(1 1 1)-oriented cubic PdSe2 surface, 7.2 Å film by GGA-PBEsol => density of states within about 0.2 eV of the Fermi level 0.674 states/eV per atom
monoclinic Y2O3 [C2/m] by PET-OMAD-S (machine-learned potential) => volume 13.5 Å³ per atom [lab value: Y2O3 (Ia-3): volume = 14.81 Å³/atom (diffraction)]
Cu2LaPt3 [Cmmm, orthorhombic] by r2SCAN meta-GGA => calculated band gap 0.00 eV
LaNiPt4 [Cmmm, orthorhombic] by r2SCAN meta-GGA => density of states within about 0.4 eV of the Fermi level 0.787 states/eV per atom
NiPdSi2 [Pmn2_1, orthorhombic] by PET-OMat-S (machine-learned potential) => volume 13.6 Å³ per atom
ordered Cs0.25K0.75 [P4/mmm, tetragonal] by MACE-MPA-0 (machine-learned potential) => formation energy 0.00 eV per atom
CdPb2S2Se [P3m1, trigonal], neutral S vacancy defect (next to 3 Cd and 3 Pb), 24-atom cell by GGA-PBE => mean outward shift of the defect site's first shell of neighbours 0.005 Å, largest shift of a host atom 0.195 Å
R8 Ge [R-3], neutral C interstitial, 32-atom cell, from the pure elements by r2SCAN meta-GGA (remark: doubtful: it includes the strain energy of another functional's geometry) => formation energy 2.83 eV